Computed values

DFT-r2SCAN gives LiMg5In4 (P-1) an average volume per atom of 22.1 A^3/atom.

r2SCAN+rVV10 gives Zr4CoBi2 (I4/mcm) an average volume per atom of 22.8 A^3/atom.

DFT-r2SCAN gives C15 ScAl2 (Fd-3m) an average volume per atom of 17.9 A^3/atom.

r2SCAN+rVV10 predicts that ZrP2Se6 (R3) has an average volume per atom of 27.2 A^3/atom.

r2SCAN+rVV10 predicts that Bi24VSb7Te48 (P1) has an average volume per atom of 35.5 A^3/atom.

DFT-r2SCAN predicts that Hf2Ga (I4/mcm) has an average volume per atom of 19.6 A^3/atom. When Hf2Ga (I4/mcm) is measured, the volume is 19.74 Å³/atom (diffraction).

DFT-r2SCAN predicts that La3YO6 (Ia-3) has an average volume per atom of 17.5 A^3/atom.

DFT-r2SCAN gives LuScRh2 (Fm-3m) an average volume per atom of 17.6 A^3/atom.